Calculated properties

Q: What does r²SCAN+rVV10 give for Ge2SiSe6 in #15?
A: The ρ is 4.48 g/cm^3, the energy relative to competing phases is 51 meV atom⁻¹ and the cohesive energy (E_coh) is 3.56 eV atom⁻¹.

Q: What does HSE06 give for yttrium monoaluminate in #62?
A: The calculated VBM–CBM gap is 7.44 eV.

Task: estimate the HSE06 result for alpha-BaCu2S2.
Answer: volume 19.6 Å³ per atom
Experiment gives BaCu2S2 (Pnma) a volume of 19.67 Å³/atom (diffraction).

Q: What does the Bethe-Salpeter equation for an X-ray absorption spectrum (on r²SCAN's bands) give for two-layer pseudowollastonite (monocalcium silicate) (remark: at one of O's 5 sites)?
A: The σ_abs at the first O K-edge XAS peak (BSE) is 2.21 Mb.

Q: What does perturbation theory (r²SCAN) give for defect chalcopyrite zinc indium telluride (temperature: 600, bands: hse06, carriers: holes, doping: 19)?
A: The clamped-ion permittivity ε∞ used for AMSET transport calculations is 8.5.

Q: What does r2SCAN give for AgCuCdSnSe4 in #82?
A: The volume is 26.2 Å³ per atom.

Q: What does r2SCAN give for Ca2BiMnO6 in #14?
A: The maximum magnetic moment on an individual atom is 2.50 μB, the net magnetization is 0.00 T and the min(E_non-FM) − EFM is -12 meV per magnetic atom.

Q: What does r²SCAN+DMFT at 600 K with a fixed double counting give for Ru8Rh in #139?
A: The relative change in resistivity for a tenfold reduction in the assumed scattering rate is 85 %.

Q: What does r²SCAN+rVV10 give for orthorhombic zinc germanium dinitride in #33?
A: The volume is 11.3 Å³ per atom.
When it is measured, the volume is 11.40 Å³/atom (diffraction).

Q: What does r²SCAN+U give for MnSn2O6 in Pbcn?
A: The bulk modulus B is 208 GPa.

Q: What does r²SCAN+rVV10 give for ordered ZnSe0.5S0.5 in #156?
A: The ΔEf is -0.89 eV atom⁻¹.

Task: estimate the HSE06+D3 result for PbSnO3 in R-3 (remark: with spin-orbit coupling).
Answer: energy relative to competing phases 32 meV atom⁻¹